First-principles data

According to PBE+U, Li2Mn3TeO8 (P6_3mc) has a V/N of 11.2 A^3/atom.
According to PBE, Hg5Zn3S7Se (P3m1) (-0.5% biaxial strain in the (11-20) plane) has a lattice strain perpendicular to the (11-20) planes of 0.564 %.
At the PBE level, PbGe7 (P3m1) shows a V/N of 26.3 A^3/atom.
At the PBEsol level, Pt2PdIrSi4 (Pm) shows a mass per unit volume of 11.41 g/cm3, an avg. NN distance r_NN of 2.407 angstrom, an a of 5.476 angstrom, a unit-cell edge length b of 3.558 angstrom, a cell length c of 5.983 angstrom and a β (conventional cell) of 90.19 degrees.
At the PBEsol level, zinc-blende aluminium nitride shows a Poisson's ratio from the Hill-averaged bulk and shear moduli of 0.253, a Vickers hardness predicted by an empirical model of 17.97 GPa, a longitudinal sound speed in the polycrystalline material of 10.54 km s⁻¹, a polycrystalline shear wave velocity of 6.059 km s⁻¹ and a θ_D^el of 915.0 K. When AlN (P63mc) is measured, the Poisson's ratio is 0.25 (ceramic, 298 K) and the longitudinal speed of sound is 10.92 km/s (single crystal, average of measured single-crystal elastic constants). When AlN (hexagonal, P63mc) is measured, the microindentation hardness is 12 GPa. When AlN (wurtzite, P63mc) is measured, the transverse speed of sound is 6333 m/s, or 6.333 km/s and the Debye temperature is 1150 K.
According to PW91, YCuCoP2 (I-4m2) (-1.5% [001] uniaxial strain) has a theoretical energy band gap of 0.00 eV.
At the PBE+D3(BJ) level, CdGeI4 (Pm) (-1.5% [010] uniaxial strain) shows a V/N of 35.1 A^3/atom.
According to SevenNet-l3i5 (machine-learned potential), Sr2TeSeO6 (Pm) (remark: without LO-TO splitting) has a highest optical phonon frequency at Γ of 751 cm⁻¹.
At the PBE level, K2NaCl3 (P-3m1) (biaxially strained by +2.4% in the (0001) plane) shows an average in-plane normal stress (+ tensile, − compressive) of 0.672 GPa.
According to revTPSS, Mg2PBr (P-6m2) has a V/N of 24.7 A^3/atom.
At the GLLB-SC level, GaAlN2 (P3m1) shows an electron effective mass of 0.24 m₀.
At the RPBE level, CuIn2 (P-3m1) shows a V/N of 22.2 A^3/atom.
At the HSE06@PBE level, delafossite AgInO2 (R-3m) shows a theoretical energy band gap of 1.52 eV. Experiment gives AgInO2 (R-3m) a band gap of 1.92 eV (α, delafossite).
At the PBEsol level, MnFe2Pd2Ni7 (P4mm) (biaxially strained by +2% in the (001) plane) shows a theoretical energy band gap of 0.00 eV.
At the PBEsol level, HfNbO4 (R-3m) (remark: doubtful: it includes the strain energy of another functional's geometry) shows a formation energy of -3.16 eV/atom.
According to PBEsol, ZrTi7N8 (P2/m) has an a of 5.212 angstrom, a unit-cell edge length b of 3.007 angstrom, a cell length c of 9.987 angstrom, a mass per unit volume of 5.798 g/cm3, an avg. NN distance r_NN of 2.102 angstrom and a β (conventional cell) of 99.95 degrees.
According to PET-OMAD-S (machine-learned potential), Cs2LiPb3I9 (P-3m1) has a formation energy of -0.98 eV/atom.
According to PBEsol, sodium tetrathiophosphate (Na3PS4) (P-42_1c) (3 GPa) has a theoretical minimum direct band gap of 1.897 eV.
At the SCAN level, TiGa3 (Pm-3m) (remark: doubtful) shows a Fermi velocity averaged over the Fermi surface of 6.224 10⁵ m/s.
According to r2SCAN, Cd3Sn2ZnO6 (P4mm) has a mean density of states in a window of roughly ±0.4 eV centred on E_F of 0.048 states/eV per atom.
At the optB88-vdW level, hexagonal molybdenum monophosphide shows a C13 of 141.0 GPa, a C33 of 473.3 GPa and a C44 of 159.6 GPa.
According to optB88-vdW, RhPtO4 (Pmmm) (biaxially strained by +1.2% in the (001) plane) has a mean density of states in a window of roughly ±0.4 eV centred on E_F of 0.600 states/eV per atom.
At the PBE level, Co3Pd2Ni3 (Pm) shows a V/N of 12.2 A^3/atom.
According to rigid-ion Morse (force field), Sn2SiGeO8 (Pmmm) (biaxially strained by -0.5% in the (001) plane) has an elastic strain energy of 0.957 meV per atom and an average in-plane normal stress (+ tensile, − compressive) of -2.971 GPa.